Calculated properties

When Nb4C3Si MAX phase (-3% uniaxial strain along [0001], other dimensions held) is calculated with PBEsol (remark: doubtful), the near-Fermi-level density of states (DOS, window half-width ≈ 0.4 eV) is 0.362 states/eV per atom and the E(ε) − E(0) is 13.67 meV atom⁻¹.

When trigonal AlIn5N6 (P31m) is calculated with r²SCAN, the harmonic mean of the directional hole effective masses is 0.212 mₑ.

We ran r2SCAN+D3(BJ) on fcc copper (at 16 GPa) and found that its near-Fermi-level density of states (DOS, window half-width ≈ 0.2 eV) is 0.267 states/eV per atom and its mean Fermi velocity ⟨vF⟩ is 11.83 10⁵ m/s.

We ran PBE on orthorhombic Mo10Ge3Si3 (Fmm2) (-2.4% uniaxial strain along [100], other dimensions held) and found that its mean distance to the closest neighbouring atom is 2.519 Å, its shortest Ge–X distance (X in the first shell) is 2.558 Å and its first-shell Ge bond distance (max.) is 2.794 Å.

When monoclinic Ni2PdPtSi4 (Pm) (-0.75% uniaxial strain along [010]) is calculated with PET-MAD-S 1.6 (machine-learned potential), the atomic volume is 13.5 Å³/atom.

When orthorhombic Al4P3As (Pmm2) is calculated with PET-MAD-S 1.6 (machine-learned potential), the incompressibility is 76 GPa.

When CaCu5-type Co5La (-1.5% uniaxial strain along [1-100]) is calculated with PBEsol, the ⟨ε⊥⟩ is 0.587 %.

Experiment gives MnPdSb (half-Heusler, F-43m) an ordered moment of 3.95 μB (for Mn, spin moment only, XMCD sum rules). We ran PBE on tetragonal MnPdSb (I-4m2) (remark: not the ground state) and found that its near-Fermi-level density of states (DOS, window half-width ≈ 0.4 eV) is 0.462 states/eV per atom and its maximum spin magnetic moment on a single atom is 4.000 μB.

We ran MACE-MPA-0 (machine-learned potential) on orthorhombic Si5CGe4 (Imm2) (+1.5% biaxial strain in the (001) plane, other dimensions held) and found that its E(ε) − E(0) is 3.987 meV atom⁻¹ and its average in-plane stress (tensile positive) is 2.133 GPa.

When SnSiO4 (Cmmm) (+1% biaxial strain in the (001) plane, other dimensions held) is calculated with PBEsol, the mean distance to the closest neighbouring atom is 1.852 Å, the shortest Si–X distance (X in the first shell) is 1.781 Å and the first-shell Si bond distance (max.) is 1.871 Å.

We ran LDA on GaS (R-3m) (-2.4% biaxial strain in the (0001) plane) and found that its harmonic mean of the directional hole effective masses is 0.398 mₑ, its E(ε) − E(0) is 11.37 meV atom⁻¹ and its average in-plane stress (tensile positive) is -3.836 GPa.

We ran PBEsol on BeVMn (Ama2) and found that its first-shell Mn bond distance (max.) is 2.661 Å.

We ran PBEsol on fluorite-type CoSi2 (Fm-3m) (+1% uniaxial strain along [111], other dimensions held) (remark: without LO-TO splitting) and found that its top zone-centre optical mode is 340 1/cm.

We ran MACE-MPA-0+D3(BJ) (machine-learned potential) on rhombohedral Sn2ZnCdO6 (R3) (R3 order with 23% unlike pairs) and found that its ΔE relative to the R3 ordered structure (46% unlike pairs) is 71.31 meV atom⁻¹.

When ilmenite nickel titanate (R-3) (+2.4% uniaxial strain along [1-100], other dimensions held) is calculated with PBE, the calculated electronic band gap is 1.02 eV.

When KHV2O6 (R3) is calculated with PET-MAD-S 1.6+D3(BJ) (machine-learned potential) (remark: without LO-TO splitting), the top zone-centre optical mode is 1263 1/cm.

When trigonal ScGe2SbTe5 (P3m1) (-0.8% biaxial strain in the (0001) plane) is calculated with rVV10, the calculated electronic band gap is 0.44 eV.

When orthorhombic Nb7TaN8 (Fmm2) is calculated with revTPSS, the near-Fermi-level density of states (DOS, window half-width ≈ 0.4 eV) is 0.109 states/eV per atom.

We ran GW (G0W0 from PBE) on trigonal ZnCdMg2O4 (P3m1) and found that its calculated electronic band gap is 2.09 eV.

We ran MACE-MPA-0+D3(BJ) (machine-learned potential) on Ca4Bi2O (I4/mmm) and found that its atomic volume is 26.1 Å³/atom.

When cubic dicobalt phosphide (Fm-3m) (+1.5% biaxial strain in the (001) plane) is calculated with PET-OMat-S (machine-learned potential) (remark: without LO-TO splitting), the top zone-centre optical mode is 383 1/cm.

We ran PBE on rhombohedral In2AlScO6 (R3) (-3% uniaxial strain along [0001]) (remark: doubtful) and found that its harmonic mean of the directional hole effective masses is 3.270 mₑ.

We ran PBEsol on CrMoB4 (P-6m2) and found that its atomic volume is 8.4 Å³/atom.

Experimentally, Pt (Fm-3m) has a volume of 15.09 Å³/atom (diffraction). We ran PBEsol on Pt (Fm-3m) and found that its atomic volume is 15.0 Å³/atom.